FeMnO₃ (C2/c, monoclinic) by r2SCAN+U -> mean atomic volume 11.1 Å³ per atom
CoNiH2 (P4/mmm), no spin by r2SCAN -> ρ 8.11 g/cc, crystal binding energy relative to isolated atoms 3.36 eV atom⁻¹, DOS at the Fermi level 1.27 per eV per atom
FeOCl (Cm, monoclinic), transition: Curie by r2SCAN+U fit to orders -> Weiss temperature θ from a fit to spin-configuration energies -545 K, magnon bandwidth from energy mapping 69 meV, Dsw (energy-mapping method) 297 meV Å²
Co₄NaO₅ (Pm, monoclinic) by r2SCAN+U -> largest atomic magnetic moment 2.59 Bohr magnetons, saturation magnetization 0.00 T
Fe2CrSi (Fm-3m) by r2SCAN -> total magnetic moment per atom 0.00 μB/atom [lab value: saturation moment per atom = 0.525 μB (polycrystal, 5 K, SQUID magnetometry)]
Be₅BCN₃ (P6̄m2, hexagonal) by HSE06 -> mean atomic volume 6.7 Å³ per atom
CrKSi₃O₈ (Cm, monoclinic) by r2SCAN -> mean atomic volume 9.4 Å³ per atom
ThCuCsSe₃ (Cmcm, orthorhombic) by HSE06 -> calculated lowest direct bandgap 2.60 eV
GaHgSr (P6₃/mmc, hexagonal) by r2SCAN -> ΔEf -0.53 eV atom⁻¹
VTi₅Sb₂ (P4̄m2, tetragonal) by r2SCAN -> ΔEf -0.40 eV atom⁻¹
PtK₂Br₆ (P4/mnc, tetragonal) by PBE -> calculated lowest direct bandgap 1.43 eV
Rb2CoSe2 (Ibam) by r2SCAN+rVV10 -> ρ 4.16 g/cc, formation energy with respect to competing phases -49 meV atom⁻¹, crystal binding energy relative to isolated atoms 3.40 eV atom⁻¹
Fe5Se6 (C222) by r2SCAN -> mean atomic volume 23.9 Å³ per atom
Ba3InRu2O9 (P63/mmc) by r2SCAN -> ρ 6.85 g/cc, formation energy with respect to competing phases -3 meV atom⁻¹, crystal binding energy relative to isolated atoms 5.27 eV atom⁻¹
Y₂SeS₂ (Immm, orthorhombic) by r2SCAN -> total magnetic moment per atom 0.00 μB/atom
FeMn₂Sb₂ (Ibam, orthorhombic) by r2SCAN -> ρ 6.65 g/cc, formation energy with respect to competing phases 102 meV atom⁻¹, crystal binding energy relative to isolated atoms 3.33 eV atom⁻¹, DOS at the Fermi level 0.27 per eV per atom